Formula	Space group	Case	Method	Result	observed
monoclinic GeO8SrV2	C2/m, monoclinic	-	CHGNet 0.3.0 (machine-learned potential)	isotropic shear modulus μ (Hill approximation) 24.63 GPa; modulus of elasticity (Hill average) 61.64 GPa; ν (Hill average) 0.251; aggregate compressional wave velocity VP 4.476 km s⁻¹; shear sound speed (polycrystalline) 2.580 km s⁻¹; Debye temperature ΘD from the average sound velocity 349.0 K	-
Sn3TiS7Te	P3m1	-	r2SCAN+D3(BJ)	formation energy from the elements -0.75 eV per atom	-
cubic AuCuZnZr	F-43m, cubic	-	PET-OMat-S (machine-learned potential)	aggregate compressional wave velocity VP 3.869 km s⁻¹; shear sound speed (polycrystalline) 1.467 km s⁻¹; Debye temperature ΘD from the average sound velocity 194.1 K	-
monoclinic aluminum niobate	P2/c, monoclinic	-	r2SCAN	average electron effective mass 1.45 m_e	-
cubic germanium selenide	-	-	LDA	mean atomic volume 20.9 Å3/atom	GeSe (Pnma): volume 22.57 Å³/atom (diffraction)
monoclinic CGe2Si2	Cm, monoclinic	-	HSE12s	calculated energy band gap 0.00 eV	-
InGaSe2	C2/c	-	MACE-MPA-0 (machine-learned potential)	mean atomic volume 28.3 Å3/atom	-
monoclinic As4Ca5Sr3	C2, monoclinic	+2.25% shear strain between [010] and [001]	LAK	calculated energy band gap 0.00 eV	-